First-principles data

| Crystal | Space group | System | Theory | Remark | Result | experiment |
|---|---|---|---|---|---|---|
| zinc blende AlP | F$\bar{4}$3m | +0.75% biaxial strain parallel to (001) | DFT (r2SCAN) | - | strain energy 0.862 meV/atom; mean in-plane stress σ$_{∥}$ (positive = tensile) 1.013 GPa | - |
| Cu$_{2}$ZnSnO$_{4}$ | P$\bar{3}$m1 | pressurized to 2 GPa | DFT-LDA | - | length of lattice vector a 3.181 Å; unit-cell parameter c 11.34 Å; ρ$_{calc}$ 6.270 g/cm³; mean nearest-neighbor separation 1.860 Å; minimum first-shell coordination distance d$_{min}$ of Sn 2.147 Å; d$_{max}$ from Sn to its first coordination shell 2.147 Å | - |
| Zr2Ta3C5 | C2/m | +1.5% biaxial strain in the (001) plane | DFT (PBEsol) | - | length of lattice vector a 10.77 Å; unit-cell edge length b 3.249 Å; unit-cell parameter c 7.818 Å; ρ$_{calc}$ 11.01 g/cm³; mean nearest-neighbor separation 2.239 Å; minimum first-shell coordination distance d$_{min}$ of C 2.218 Å | - |
| Bh CoPt | P$\bar{6}$m2 | - | EAM (force field) | - | compression modulus 242 GPa | - |
| ZrTiO$_{4}$ | Cmmm | +1.5% [001] uniaxial strain | hybrid DFT (HSE06) | - | calculated smallest direct gap 3.752 eV | unstrained ZrTiO4 (alloy, Pbcn): band gap 3.65 eV (diffuse reflectance at room temperature) |
| TaMoN$_{2}$ | P6$_{3}$/mmc | -1.5% biaxial strain parallel to (10$\bar{1}$0) | DFT (r2SCAN) | - | cell volume per atom 10.2 Å³ per atom | - |
| Hf$_{3}$VN$_{4}$ | Pm$\bar{3}$m | - | DFT (PBEsol) | doubtful | ρ$_{calc}$ 12.40 g/cm³; mean nearest-neighbor separation 2.207 Å; length of lattice vector a 4.415 Å; avg. NN distance at the V site (6 neighbors) 2.207 Å | - |
| Cd4HgSe2Te3 | Imm2 | - | DFT (PBEsol) | - | ρ$_{calc}$ 6.219 g/cm³; mean nearest-neighbor separation 2.731 Å; length of lattice vector a 4.503 Å; unit-cell edge length b 4.504 Å; unit-cell parameter c 31.35 Å; avg. NN distance at the Hg site (4 neighbors) 2.805 Å | - |
| AlB$_{3}$N$_{4}$ | Imm2 | pressurized to 0.5 GPa | revPBE+D3(BJ) | - | electron effective mass m* 0.63 m0 | - |
| Zr$_{2}$SnTiO$_{8}$ | I$\bar{4}$2m | - | DFT (PBE) | - | wavenumber of the lowest-lying optical phonon at the Brillouin zone centre (negative if imaginary) 82.53 cm-1 | - |
| GeBi$_{2}$Te$_{4}$ | - | 2D sheet | DFT (PBEsol) | - | calculated E$_{gap}$ 0.28 eV | - |
| zinc-blende InP | F-43m | - | GW (G0W0@PBE) | - | calculated E$_{gap}$ 1.29 eV | band gap 1.35 eV (cubic (-43m)) |
| InSrH$_{3}$ | Pm$\bar{3}$m | - | DFT (PBEsol) | - | ρ$_{calc}$ 4.642 g/cm³; mean nearest-neighbor separation 2.268 Å; length of lattice vector a 4.189 Å; avg. NN distance at the In site (6 neighbors) 2.094 Å | - |
| HfTiN$_{2}$ | P4/mmm | - | DFT (PBE) | - | cell volume per atom 10.8 Å³ per atom | - |
| La2Zn17 | R-3m | - | rev-vdW-DF2 | doubtful: it includes the strain energy of another functional's geometry | formation energy from the elements -0.26 eV atom⁻¹ | formation enthalpy -473 kJ/mol (give or take 0.036, at 298 K, by solution calorimetry in tin) |
| B$_{2}$Al$_{3}$P$_{4}$As | R3m | - | DFT (r2SCAN) | - | ρ$_{calc}$ 2.870 g/cm³; mean nearest-neighbor separation 2.169 Å; length of lattice vector a 3.636 Å; unit-cell parameter c 45.68 Å; avg. NN distance at the B site (4 neighbors) 2.146 Å | - |
| CuV2S4 | Fd-3m | at 6 GPa | vdW-DF-cx | - | DOS near E$_{F}$ (about ±0.4 eV) 0.747 states/eV per atom; maximum atom-resolved spin moment 0.000 μ_B | - |
| MoFeB | Fmmm | - | DFT (PBE) | - | DOS near E$_{F}$ (about ±0.4 eV) 0.692 states/eV per atom; maximum atom-resolved spin moment 1.949 μ_B | - |
| MgZnO$_{2}$ | Cm | +2% biaxial strain parallel to (010) | MACE-MPA-0 (machine-learned potential) | - | strain energy 5.593 meV/atom; mean in-plane stress σ$_{∥}$ (positive = tensile) 3.675 GPa | - |
| Y2WO6 | Ccce | - | PET-OMAD-S (machine-learned potential) | - | cell volume per atom 12.6 Å³ per atom | Y2WO6 (P212121): volume 12.98 Å³/atom (diffraction) |
| ScGa$_{2}$Al$_{5}$N$_{8}$ | P$\bar{4}$2m | - | PET-MAD-S 1.6 (machine-learned potential) | - | cell volume per atom 11.1 Å³ per atom | - |
| GaAl$_{2}$PAs$_{2}$ | P3m1 | +1% [0001] uniaxial strain | SevenNet-l3i5 (machine-learned potential) | - | strain energy 0.779 meV/atom; σ (uniaxial, tension positive) 1.112 GPa | - |
| zinc blende SiGe | - | -2.25% biaxial strain parallel to (001) | DFT (r2SCAN) | - | cell volume per atom 20.7 Å³ per atom | - |
| KMgSb | P4/nmm | - | RPBE | - | cell volume per atom 34.2 Å³ per atom | volume 31.65 Å³/atom (diffraction) |